First-principles data

When TiAu (Pm-3m) is measured, the volume is 17.23 Å³/atom (diffraction). EAM (force field) predicts that B19 TiAu has a V/N of 17.9 A^3/atom. PBE predicts that In₂Ga₄ScAlSe₁₂ (P1) (-1.5% (010) biaxial strain) has a calculated minimum direct band gap of 0.938 eV. As measured, Ba2YInSe5 (Cmc21) has a = 4.252, b = 18.74, c = 13.271 Å (153 K, diffraction, on the paper's own axes). r2SCAN gives Ba₂YInSe₅ (Cmc2₁) (+4.5% (001) biaxial strain) a lattice parameter along the a axis of 4.481 Å, a cell parameter along the b axis of 19.85 Å, a c lattice constant of 12.89 Å, a density ρ of 5.059 g/cm^3, a mean nearest-neighbor separation of 2.828 Å and a minimum first-shell distance around Se of 2.534 Å. LDA (VWN) gives HfTi₄Se₁₀ (P3̄m1) (3 GPa) a N(E) within ~0.4 eV of E_F of 0.316 states/eV per atom. GFN1-xTB (tight binding) gives TiVC₂ (R3̄m) (biaxially strained by +2% in the (112̄0) plane, cell otherwise fixed) an energy difference ΔE with respect to the unstrained lattice of 12.66 meV atom⁻¹ and an average of the two in-plane principal stresses (tension taken as positive) of 10.30 GPa. When SnS (alpha) is measured, the bulk modulus is 36.6 GPa. LDA gives rock-salt SnS (Fm-3m) a bulk modulus B of 64 GPa. WC gives MgGdFe4 (F-43m) (remark: not the ground state) a net spin moment of 2.34 μB/atom. PBEsol predicts that HfSnS₂Se₂ (Cm) has a minimum first-shell distance around S of 2.487 Å and a longest center-to-vertex distance in the S coordination polyhedron of 2.700 Å. BLYP predicts that CdZnTe₂ (P3m1) has a V/N of 35.2 A^3/atom. PBEsol predicts that Hg₂Cd₅S₆Te (R3m) has a density ρ of 5.801 g/cm^3, a mean nearest-neighbor separation of 2.549 Å, a lattice parameter along the a axis of 4.197 Å, a c lattice constant of 72.24 Å and a ⟨d_NN⟩ (Cd site, 4-fold coordination) of 2.585 Å. PBEsol predicts that Mg₂CdZnO₄ (Pm) (+0.8% (001) biaxial strain) (remark: doubtful) has a static relative permittivity of 8.2. PBEsol gives SnSeTe (P6̄m2) (remark: doubtful: it includes the strain energy of another functional's geometry) a formation enthalpy of -0.08 eV/atom. PBEsol gives InGaSeTe (Fmmm) (+0.75% uniaxial strain along [010]) a V/N of 26.9 A^3/atom. PBEsol predicts that AgNiCu2Al4 (Pmmm) has a density ρ of 6.241 g/cm^3, a mean nearest-neighbor separation of 2.554 Å, a lattice parameter along the a axis of 3.020 Å, a cell parameter along the b axis of 5.706 Å, a c lattice constant of 6.200 Å and a ⟨d_NN⟩ (Ag site, 14-fold coordination) of 2.809 Å. Measurements on SnSe (Pnma) find a Poisson's ratio of 0.37 (ultrasonic pulse echo). Measurements on SnSe (α, Pnma) find a shear modulus of 16 GPa and a Young's modulus of 39 GPa. LDA gives rock-salt SnSe a G_H of 36.44 GPa, an E_Hill of 90.82 GPa, an elastic stiffness c11 of 157.5 GPa, an elastic stiffness c12 of 10.73 GPa, an elastic stiffness c44 of 21.86 GPa and a ν_H of 0.246. PBE gives Y₃Ti₂AlO₉ (P3̄m1) a formation enthalpy of -3.03 eV/atom. HSE06@PBE gives AlBN₂ (P4̄m2) (+2% (100) biaxial strain) a calculated E_gap of 4.32 eV. HSE06 gives a sheet of WS2 (+1.2% biaxial strain in its plane) a calculated minimum direct band gap of 2.281 eV. PBE gives SrCuSb (F4̄3m) a lowest ω_opt(Γ) (< 0 if imaginary) of 107.5 cm⁻¹. PBE+SOC predicts that Sr₃Hg₃As₂P (P6̄) (at the lattice parameters of Ca₃Hg₃As₂P) has a calculated E_gap of 0.00 eV. PBE+D3(BJ) predicts that CdCl₂ (P4̄m2) (remark: without LO-TO splitting) has a top zone-centre optical mode of 237 cm⁻¹. r2SCAN gives Nb₃CN₂ (C2/m) (+3.6% uniaxial deformation along [001]) a N(E) within ~0.4 eV of E_F of 0.375 states/eV per atom, an energy difference ΔE with respect to the unstrained lattice of 15.76 meV atom⁻¹ and a uniaxial tensile stress (negative in compression) of 12.23 GPa. PBEsol predicts that MgZrO₃ (I4/mcm) has a V/N of 12.4 A^3/atom. PBEsol gives CuCo₂InO₄ (C2/m) (biaxially strained by +2% in the (001) plane, cell otherwise fixed) a mean nearest-neighbor separation of 1.965 Å, a minimum first-shell distance around Cu of 2.118 Å and a longest center-to-vertex distance in the Cu coordination polyhedron of 2.118 Å.